DFT results

| Formula | Symmetry | Case | Functional | Remark | net spin moment [Bohr magnetons per atom] | experiment |
|---|---|---|---|---|---|---|
| CsCl-type MnPd | - | - | PBEsol+SOC | not the ground state | 2.2 | - |
| NaCeOsH6 | F-43m | at 8 GPa | HSE06 | - | 0.1 | - |
| hexagonal MnCoGe | P63/mmc | +2.4% biaxial strain in the (10-10) plane | GGA-PBEsol | - | 1.0 | MnCoGe (hexagonal Ni2In-type, P63/mmc): saturation moment per atom = 0.9267 μB (literature measurement) |
| Ba2MnO2Cl2 | I4/mmm, No. 139 | using the Sr2MnO2Cl2 cell parameters | rVV10 | - | 0.6 | - |
| NiZrO3 | R-3, No. 148 | - | TASK | - | 0.4 | - |
| RbCoF6 | R-3m, No. 166 | - | SCAN+rVV10 | - | 0.2 | - |
| Hf2CrN | Immm | on the lattice of Hf2TiN | LDA | - | 0.3 | - |
| Mn3Mo | Immm | -2.4% biaxial strain in the (001) plane | GGA-PBEsol | - | 0.7 | - |
| CuSnF6 | P-1 | - | vdW-DF-cx | - | 0.1 | - |
| CoO | P42/mmc, No. 131 | using the CrO cell parameters | OFR2 | - | 0.6 | - |
| MoRuIrO6 | P3m1 | +1% biaxial strain in the (0001) plane | mBEEF | - | 0.2 | - |
| ReRhCoSi | F-43m, No. 216 | - | r²SCAN | - | 1.1 | - |
| TaVIr2O8 | Immm, No. 71 | under biaxial strain of -1% in the (001) plane | HSE06 | - | 0.0 | - |
| VAu5 | P2/m, No. 10 | +1.5% equibiaxial strain in (001), other strain components zero | HSEsol | - | 0.0 | - |
| Li3CrMo2O6 | C2/m | - | GGA-PBEsol | not the ground state | 0.1 | - |
| Ba2Cu2MnO2Se2 | I4/mmm | - | r²SCAN | - | 0.5 | - |
| Hf4VS6Se4 | P3m1, No. 156 | using the Hf4ZrS6Se4 cell parameters | LDA | - | 0.1 | - |
| D03-ordered Fe3Al | - | +2% equibiaxial strain in (001), other strain components zero | HSE12s | doubtful: the cells may be in different spin or electronic states, so their differences needn't come from the stated change | 2.3 | unstrained Fe3Al (Fm-3m): saturation moment per atom = 1.3 μB |
| CrPb2 | P6422, No. 181 | - | LAK | - | 1.4 | - |
| VFeSb | P63/mmc, No. 194 | +3% [1-100] uniaxial strain | WC | doubtful | 0.0 | - |
| EuMn2Sb2 | P3m1 | - | GGA-PBEsol | - | 1.4 | - |
| Cs2MoOF5 | I4mm, No. 107 | -3.6% equibiaxial strain in (001), other strain components zero | LDA | - | 0.1 | - |
| L21 TaCo2Al | - | under biaxial strain of -0.75% in the (001) plane | r²SCAN | - | 0.5 | unstrained TaCo2Al (Fm-3m): saturation moment per atom = 0.375 μB |
| BaMnWO6 | P312, No. 149 | - | r²SCAN | - | 0.3 | - |
| MnGe4 | Im-3m, No. 229 | - | OFR2 | - | 0.6 | - |
| KNdTe2 | R-3m | - | PBEsol+U | - | 0.8 | - |
| Ni4N | Pm-3m, No. 221 | - | GGA-PBEsol | - | 0.3 | - |
| Mo2Co3Cu | P-6m2, No. 187 | - | r²SCAN-L | - | 0.5 | - |
| Mn3Al2Sn | P-3m1 | - | GGA-PBEsol | - | 0.8 | - |
| NbAgCo4 | F-43m, No. 216 | - | r²SCAN | doubtful | 1.0 | - |
| AgCuF6 | R-3 | +2.4% biaxial strain in the (11-20) plane | AM05 | doubtful: a missing or small moment may come from starting with too little spin, or none | 0.0 | - |
| hexagonal close-packed Ni | - | strained +4.5% in shear between [1-100] and [11-20] | r²SCAN+rVV10 | - | 0.7 | unstrained Ni (Fm-3m): saturation moment per atom = 0.6 μB (bulk value) |